DFT results

When CdIn2GeO6 (space group P-6m2) is calculated with r²SCAN+D3(BJ), the density of states within about 0.2 eV of the Fermi level is 0.083 states/eV per atom.

We ran PBEsol on CoNiGe₄ (cobalt nickel germanide) (space group #166) (+1% axial strain in the [0001] direction) and found that its density of states within about 0.2 eV of the Fermi level is 0.341 states/eV per atom, its energy relative to the unstrained cell is 0.528 meV/atom and its uniaxial stress, positive in tension is 1.219 GPa.

We ran PBEsol on SrPd₂PAs (space group #99) and found that its density of states within about 0.2 eV of the Fermi level is 0.318 states/eV per atom.

When ordered Zr₀.₂₅Hf₀.₇₅Si (space group #6) is calculated with PBE, the density of states within about 0.2 eV of the Fermi level is 0.243 states/eV per atom.

When SrLuAl₄Ge₄ (strontium lutetium aluminum germanide) (space group #10) (+1.6% biaxial strain parallel to (001)) is calculated with WC, the density of states within about 0.2 eV of the Fermi level is 0.230 states/eV per atom.

When Pb₂TiNbO₆ (lead titanium niobium oxide) (space group #123) (external pressure of 20 GPa) is calculated with PBE, the density of states within about 0.2 eV of the Fermi level is 0.234 states/eV per atom.

We ran PBE on TaMoC₂ (tantalum molybdenum carbide) (space group #123) (+1% axial strain in the [110] direction) and found that its density of states within about 0.2 eV of the Fermi level is 0.474 states/eV per atom, its energy relative to the unstrained cell is 2.024 meV/atom and its uniaxial stress, positive in tension is 6.101 GPa.

We ran PBE on FeNiB₂ (iron nickel boride) (space group #38) (-2.4% axial strain in the [010] direction) and found that its density of states within about 0.2 eV of the Fermi level is 0.413 states/eV per atom, its mean Fermi velocity is 3.159 10⁵ m/s, its spin polarisation near the Fermi level is 11.76 % and its largest spin moment on one atom is 0.939 μB.

When La2Ni2I (space group P-6m2) is calculated with BLYP, the density of states within about 0.2 eV of the Fermi level is 0.901 states/eV per atom.

When Pt₅InP (platinum indium phosphide) (space group #123) is calculated with vdW-DF-cx, the density of states within about 0.2 eV of the Fermi level is 0.183 states/eV per atom.

When In₂Al₂N₃Sb (space group #156) (external pressure of 2 GPa) is calculated with rev-vdW-DF2, the density of states within about 0.2 eV of the Fermi level is 0.155 states/eV per atom.

When rock-salt ScN (+0.5% axial strain in the [001] direction) is calculated with optB88-vdW, the density of states within about 0.2 eV of the Fermi level is 0.018 states/eV per atom, the energy relative to the unstrained cell is 0.299 meV/atom and the uniaxial stress, positive in tension is 1.668 GPa.

When NbN (niobium nitride) (space group #186) is calculated with LDA, the density of states within about 0.2 eV of the Fermi level is 0.298 states/eV per atom, the mean Fermi velocity is 3.353 10⁵ m/s, the shear modulus (Hill average) is 47.05 GPa, the Young's modulus (Hill average) is 132.9 GPa, the energy relative to the WC type structure is 488.4 meV/atom and the Poisson's ratio (Hill average) is 0.413. As measured, NbN (hexagonal epsilon-NbN, P63/mmc) has a shear modulus of 200.5 GPa (ceramic, 300 K, ultrasonic interferometry) and a Poisson's ratio of 0.272 (ceramic, 300 K, ultrasonic interferometry). As measured, NbN (hexagonal) has a Young's modulus of 480 GPa.

We ran PBEsol on ZrNb3N4 (space group R-3m) (at 2 GPa) (remark: doubtful) and found that its density of states within about 0.2 eV of the Fermi level is 0.452 states/eV per atom.

We ran LDA on TaSnS4 (space group P2/m) and found that its density of states within about 0.2 eV of the Fermi level is 0.411 states/eV per atom.

When HgBa2MnO4 (space group P4/mmm) is calculated with RPBE+U, the density of states within about 0.2 eV of the Fermi level is 0.145 states/eV per atom, the spin polarisation near the Fermi level is 81.94 % and the largest spin moment on one atom is 3.118 μB.

When ordered Hf₀.₅Ti₀.₅Si (space group #166) is calculated with r2SCAN, the density of states within about 0.2 eV of the Fermi level is 0.203 states/eV per atom and the mean Fermi velocity is 4.389 10⁵ m/s.

When ordered Hf₀.₅Zr₀.₅N (space group #187) is calculated with vdW-DF-C09, the density of states within about 0.2 eV of the Fermi level is 0.262 states/eV per atom.

We ran PBE on Zr₂InC MAX phase and found that its density of states within about 0.2 eV of the Fermi level is 0.284 states/eV per atom.

We ran optB88-vdW on a sheet of MoReS₄ (molybdenum rhenium sulfide) (under an in-plane biaxial strain of -0.8%) and found that its density of states within about 0.2 eV of the Fermi level is 0.529 states/eV per atom.

When Ag3Hg3Sn2 (space group Pmm2) is calculated with PBE, the density of states within about 0.2 eV of the Fermi level is 0.330 states/eV per atom.

When intermetallic CoPtPdNi (space group #65) is calculated with AM05, the density of states within about 0.2 eV of the Fermi level is 1.274 states/eV per atom, the spin polarisation near the Fermi level is -62.93 % and the largest spin moment on one atom is 1.943 μB.

We ran PBE+D3(BJ) on GaAlSe₃ (gallium aluminum selenide) (space group #148) (remark: doubtful) and found that its density of states within about 0.2 eV of the Fermi level is 0.010 states/eV per atom.

When Ag₂CuSb (silver copper antimonide) (space group #25) is calculated with PBEsol, the density of states within about 0.2 eV of the Fermi level is 0.270 states/eV per atom.